DFT results

B3 BeS by HSE06 → calculated band gap 4.1 eV; vs lab value: band gap = 5.5 eV
monoclinic AuNbRb2S4 in P2_1/m by HSE06 → calculated band gap 2.4 eV
monoclinic SSe2Zr in P2_1/m by HSE06 → calculated band gap 1.3 eV
hexagonal CSiTi2 in P6_3/mmc by r²SCAN → calculated band gap 0.0 eV
Li2BeF4 in R-3 by HSE06 → calculated band gap 10.1 eV
tetragonal BaNa2S4Sn in I-42m by HSE06 → calculated band gap 3.6 eV; vs lab value: BaNa2S4Sn (tetragonal, I-42d): band gap = 3.27 eV (single crystal)
RaPbHf2S6 in R3 by HSE06 → calculated band gap 2.0 eV
ilmenite AgBiO3 by HSE06 → calculated band gap 0.0 eV; vs lab value: band gap = 0.87 eV (powder, UV-vis spectra)
trigonal H7LuOsSr in P3m1 by HSE06 → calculated band gap 3.9 eV
CsGaO2 in I-42d by HSE06 → calculated band gap 5.0 eV
Y3ONSe2 in C2/m by HSE06 → calculated band gap 3.0 eV
LiSi2N3 in Cmc21 by GW (G₀W₀@r2SCAN) → calculated band gap 7.4 eV; vs lab value: band gap = 6.4 eV (powder)
monoclinic Al3AsSe3 in Cm by HSE06 → calculated band gap 2.0 eV
tetragonal CrNaO2 in I4_1/amd by r2SCAN+U+rVV10 → calculated band gap 2.1 eV
ZnGa2O4 in I-42d by HSE06 → calculated band gap 3.8 eV
orthorhombic HfS3Sn in Pnma by DD-r2SCANH with spin-orbit coupling → calculated band gap 1.9 eV